r2SCAN+rVV10 run on In1 S1 Sc3 (001) surface (Pnma, no. 62) finished: E_surf = 1.26 J m⁻²
r²SCAN run on Pt2AgIn (P4/mmm) finished: incompressibility = 174 GPa
r2SCAN+U run on FeTa3S6 (P6322) finished: incompressibility = 86 GPa
HSE06 run on B1 Ba1 F2 Ga1 O3 (P6₃/m, no. 176) finished: calculated smallest valence-to-conduction band separation at the same k-point = 7.55 eV
r2SCAN+rVV10 run on Nb3 S4 (12-30) surface (P6₃/m, no. 176) finished: E_surf = 1.13 J m⁻²
r2SCAN+U run on O30 Pb1 V12 (P1, no. 1) finished: incompressibility = 71 GPa
r²SCAN run on TaN (P-62m), (11-22) surface finished: E_surf = 2.72 J m⁻²
r²SCAN run on indium fluoride (InF₃) (R-3c, no. 167) finished: rigidity modulus = 22 GPa, elastic modulus (E) = 49 GPa
HSE06 run on Ba5 O21 Si8 (C2/c, no. 15) finished: calculated smallest valence-to-conduction band separation at the same k-point = 6.30 eV
r²SCAN run on LiNbO3-type ZnTiO3 (R3c) finished: crystallographic density D_x = 5.22 g/cm³, energy relative to competing phases = 35 meV atom⁻¹, cohesion energy = 5.56 eV per atom [experiment: ZnTiO3 (R-3): density = 5.12 g/cm³ (298 K)]
DD-r2SCANH with spin-orbit coupling run on BaAg2O2 (I41/amd) finished: DD-r2SCANH minimum direct gap minus fundamental gap = 0.00 eV
r²SCAN run on F7 In1 Sr2 (P2₁/c, no. 14) finished: crystallographic density D_x = 5.04 g/cm³, energy relative to competing phases = -28 meV atom⁻¹, cohesion energy = 4.92 eV per atom
the study of a defect (r2SCAN+rVV10, against HSE06's band edges, with one trapped carrier's self-interaction removed) run on Cd1 Mg2 S2 Se1 (Cmc2₁, no. 36), point defect Ag_Mg finished: defect formation enthalpy at mid-gap E_F under the growth conditions most favourable to the defect = 0.54 eV
HSE06 run on Mn3 O6 W1 (R-3, no. 148) finished: calculated smallest valence-to-conduction band separation at the same k-point = 3.04 eV, crystallographic density D_x = 6.21 g/cm³, energy relative to competing phases = 18 meV atom⁻¹
r²SCAN run on Ag1 Cd1 Sr2 (Amm2, no. 38) finished: crystallographic density D_x = 4.87 g/cm³, energy relative to competing phases = 17 meV atom⁻¹, cohesion energy = 2.18 eV per atom, total DOS at the Fermi energy = 0.69 per eV per atom
r²SCAN run on Y4Ge5Si2 (P2/m) finished: mean atomic volume = 20.9 Å^3/atom
r²SCAN run on Co3 O8 Zn2 (P6₃mc, no. 186), point defect v_O⁰ finished: change in net magnetic moment per vacancy = 0.00 μB
r²SCAN run on N1 Rh2 Zr4 (Fd-3m, no. 227) finished: magnetization M = 0.00 μB per atom
r²SCAN run on Bi1 Mg2 Na3 O6 (C2/m, no. 12) finished: magnetization M = 0.00 μB per atom
r2SCAN+U run on α-cobalt pyrophosphate finished: mean atomic volume = 11.1 Å^3/atom [experiment: Co2P2O7 (C2/m): volume = 11.36 Å³/atom (298 K, diffraction)]
r2SCAN+rVV10 run on Nb4 Ta4 Ti1 (I4/mmm, no. 139) finished: rigidity modulus = 46 GPa, elastic modulus (E) = 126 GPa
r2SCAN+rVV10 run on Dy1 Nd6 Se8 (Fm-3m, no. 225) finished: incompressibility = 70 GPa
r²SCAN run on N1 Ta2 Zr1 (P4/nmm, no. 129) finished: crystallographic density D_x = 12.61 g/cm³, energy relative to competing phases = 36 meV atom⁻¹, cohesion energy = 7.51 eV per atom, total DOS at the Fermi energy = 0.62 per eV per atom
r²SCAN run on Cu3RuO6 (R-3), neutral O vacancy, O-rich finished: E_form = 1.54 eV